In experiments on Ba2Cu2ThS5 (C2/m), the volume is 23.49 Å³/atom (100 K, diffraction). According to DFT (r2SCAN), the barium copper thorium sulfide Ba₂Cu₂ThS₅ (C2/m) has a volume of 24.0 Å³ per atom. At the r2SCAN+U level, the magnesium vanadium oxide Mg₃VO₄ (Cmmm) shows a volume of 9.5 Å³ per atom. According to DFT (r2SCAN), the potassium gadolinium copper sulfide KGd₂CuS₄ (Cmcm) has a volume of 23.3 Å³ per atom. According to r2SCAN+rVV10, SnHgAg₂TeS₃ (Cm) has a volume of 26.1 Å³ per atom. According to DFT (r2SCAN), the strontium copper oxide Sr₂CuO₄ (I4/mmm) has a volume of 13.0 Å³ per atom. When KGdS2 (R-3m) is measured, the volume is 26.20 Å³/atom (303 K, diffraction). According to r2SCAN+rVV10, the potassium gadolinium sulfide KGdS₂ (R3̄m) has a volume of 26.1 Å³ per atom. According to r2SCAN+rVV10, Bi₄SiSe₇ (P3̄m1) has a volume of 27.6 Å³ per atom. At the r2SCAN+U level, the magnesium vanadium oxide MgV₃O₈ (Cm) shows a volume of 11.4 Å³ per atom. In experiments on KZnB3H12 (R3), the volume is 10.85 Å³/atom (100 K, diffraction). According to DFT (r2SCAN), KZnB₃H₁₂ (R3) has a volume of 11.4 Å³ per atom. At the r2SCAN+U level, the lanthanum nickel cobalt oxide La₂NiCoO₆ (R3̄) shows a volume of 11.4 Å³ per atom. According to DFT (r2SCAN), SrRbPO₄ (Pnma) has a volume of 14.7 Å³ per atom. According to r2SCAN+rVV10, ordered Sr₀.₅Ca₀.₅As (P6̄2m) has a volume of 28.3 Å³ per atom. According to DFT (r2SCAN), the bismuth gold oxide Bi₃AuO₆ (P2/m) has a volume of 15.5 Å³ per atom. According to r2SCAN+rVV10, SnSbBS₄ (P2₁) has a volume of 23.4 Å³ per atom. At the r2SCAN+rVV10 level, C₆O₃N₆ (P6₃/m) shows a volume of 12.6 Å³ per atom. At the r2SCAN+rVV10 level, CsPrS2 (R-3m) shows a volume of 31.4 Å³ per atom. According to DFT (r2SCAN), the barium indium niobium oxide Ba₄InNbO₈ (Cmmm) has a volume of 16.6 Å³ per atom. At the r2SCAN+rVV10 level, the thallium aluminum selenide TlAlSe₂ (I4/mcm) shows a volume of 25.9 Å³ per atom. According to r2SCAN+U, PtMnTeO₆ (P3̄1c) has a volume of 11.8 Å³ per atom. When BaCu4TiO17P4 (P4212) is measured, the volume is 12.16 Å³/atom (294 K, diffraction). According to DFT (r2SCAN), BaCu₄TiO₁₇P₄ (P42₁2) has a volume of 12.2 Å³ per atom. At the DFT (r2SCAN) level, the hafnium zinc nitride Hf₃Zn₃N (Fd3̄m) shows a volume of 15.2 Å³ per atom. According to DFT (r2SCAN), perovskite NiLiH₃ has a volume of 6.7 Å³ per atom. In the lab, PdSeO3 (P21/m) shows a volume of 15.14 Å³/atom (193 K, diffraction). According to r2SCAN+rVV10, PdSeO₃ (C2/m) has a volume of 14.5 Å³ per atom. At the r2SCAN+U level, the calcium magnesium cobalt fluoride CaMgCoF₆ (P3̄1c) shows a volume of 12.8 Å³ per atom.